Computed values

| Crystal | Symmetry | System | measured | Method | Remark | Result |
|---|---|---|---|---|---|---|
| O₃TiV | R3c, No. 161 | j: 0.2, double counting: fixed, kelvin: 600 | - | r2SCAN+DMFT at 600 K with J = 0.2 eV and a fixed double counting | - | magnetic-ion PDOS normalized to the total DOS at the poorer DMFT gap edge (0 when the gap is absent or determined by a wide band) 0.00 % |
| Ba₂O₆SrTe | R-3, No. 148 | - | - | AFQMC on cohesion (with the RPA's size correction) | - | auxiliary-field QMC cohesive energy E_coh 5.03 eV atom⁻¹; relative correlation contribution to the cohesive energy 43 % |
| CoO₅Zn₄ | P3m1, No. 156 | - | - | r2SCAN+U | - | V/N 11.8 A^3/atom |
| SrHfO3 | Pnma | - | shear modulus 87.9 GPa (orthorhombic perovskite, ceramic, 298 K, 91% dense, ultrasonic pulse-echo), Young's modulus 219.8 GPa (polycrystal) | r2SCAN meta-GGA | - | shear modulus G 97 GPa; Young's modulus 243 GPa |
| F₁₄K₅Sc₃ | P4/mnc, No. 128 | (100) facet | - | r2SCAN meta-GGA | perhaps lowered by a distortion | surface formation energy 0.49 J m-2 |
| BrCa₆H₂N₃ | P-3m1, No. 164 | - | - | HSE06 hybrid DFT | - | calculated band gap 3.11 eV |
| low-cristobalite gallium phosphate | - | - | GaPO4 (P3121): band gap 7.1 eV | G0W0 with spin-orbit coupling | - | calculated band gap 8.38 eV |
| α-sodium iridate | - | - | - | r2SCAN meta-GGA | the magnetic order is undecided | net magnetization 0.17 μ_B/atom |
| MnO₅V₂ | Cmcm, No. 63 | - | - | r2SCAN+U | - | formation enthalpy -2.38 eV atom⁻¹ |
| H₃KLi₂O₃ | Cmcm, No. 63 | - | - | HSE06 hybrid DFT | - | calculated band gap 6.09 eV |
| NaCaP | P-62m | - | - | HSE06 hybrid DFT | - | calculated band gap 2.04 eV |
| Co2Al9 | P21/c | - | - | r2SCAN+DMFT at 600 K with a fixed double counting | - | magnetic-ion PDOS normalized to the total DOS at the poorer DMFT gap edge (0 when the gap is absent or determined by a wide band) 0.00 % |
| AgBi₃Zr₅ | P6₃/mcm, No. 193 | - | - | r2SCAN meta-GGA | - | V/N 22.6 A^3/atom |
| CoGe₄Mn₃Pr₂ | P-4m2, No. 115 | - | - | DFT (PBEsol) | - | shear modulus G 68 GPa; Young's modulus 171 GPa |
| GeSSe | P2₁/c, No. 14 | - | - | G0W0 with the Bethe-Salpeter equation (from r2SCAN) | estimated for the indirect exciton, with the direct one at 2.97 eV | calculated G0W0+BSE optical gap 2.76 eV |
| C₅H₁₁PN₂F₄ | P-1, No. 2 | - | - | HSE06 hybrid DFT | - | calculated smallest valence-to-conduction band separation at the same k-point 5.01 eV |